Simulation summary

Fe6PtPd (space group Cm) by EAM (force field) → volume 12.3 Å³/atom
cubic barium plutonate by OFR2 → volume 16.5 Å³/atom; vs measured: BaPuO3 (Pnma): volume 16.84 Å³/atom (diffraction)
Hf2Ni2AlAs (space group I-42d), +2% uniaxial strain along [001] by HSE → volume 16.8 Å³/atom
Sc2Ti2O7 (space group Fd-3m) by GGA-PBEsol → volume 10.6 Å³/atom
In2ZnN (space group Cmcm), under uniaxial strain of -3% in the [100] direction by r²SCAN → volume 16.7 Å³/atom
Mg3La3Pt2Zn (space group P-62m) by r²SCAN → volume 23.9 Å³/atom
MgCd3SeTe3 (space group Amm2) by WC → volume 32.7 Å³/atom
Cs2SnCl2At2 (space group I4/mmm) by PET-MAD-S 1.6 (machine-learned potential) → volume 44.0 Å³/atom
C2H2N4O12 (space group P21/c), -1.2% biaxial strain parallel to (010) by rVV10 → volume 11.1 Å³/atom; vs measured: unstrained C2H2N4O12 (P21/c): volume 11.43 Å³/atom (173 K, diffraction)
VReSe4 (space group Cm), external pressure of 4 GPa by rVV10 → volume 19.5 Å³/atom
SrMoW5S8 (space group P1), external pressure of 10 GPa by GGA-PBEsol → volume 16.7 Å³/atom
BaPbSn2O6 (space group Pmm2), -1.5% biaxial strain parallel to (010) by SevenNet-l3i5 (machine-learned potential) → volume 14.2 Å³/atom
MnCoGe (space group P63/mmc) by SevenNet-l3i5 (machine-learned potential) → volume 12.3 Å³/atom
Pd2Ge (space group P4/nmm), -2.4% biaxial strain parallel to (001) by r²SCAN → volume 15.1 Å³/atom
ScGe3 (space group P63/mmc) by PET-OMat-S (machine-learned potential) → volume 18.8 Å³/atom
alpha-carbon tetrafluoride (space group C2/c), external pressure of 2 GPa by r²SCAN+D3(BJ) → volume 10.9 Å³/atom; vs measured: CF4 (C2/c) at ambient pressure: volume 13.28 Å³/atom (diffraction)
Mn2STe (space group Pmc21) by GGA-PBEsol → volume 25.4 Å³/atom
cubic perovskite barium bismuthate, external pressure of 6 GPa by WC → volume 16.1 Å³/atom; vs measured: BaBiO3 (C2/m) at ambient pressure: volume 16.51 Å³/atom (diffraction)
scheelite-type yttrium orthovanadate, +1.2% biaxial strain parallel to (100) by GGA-PBEsol → volume 11.8 Å³/atom; vs measured: unstrained YVO4 (I41/amd): volume 13.28 Å³/atom (diffraction)
Heusler TiRu2Al by r²SCAN → volume 13.9 Å³/atom
In3B2SbAs4 (space group Imm2) by GGA-PBEsol → volume 22.7 Å³/atom
C9H4ClN3S2 (space group P21/c) by rVV10 → volume 12.6 Å³/atom
Rb2CaMgSb2 (space group P-4m2) by HSE → volume 37.5 Å³/atom
P2-type sodium cobalt oxide by AM05 → volume 9.4 Å³/atom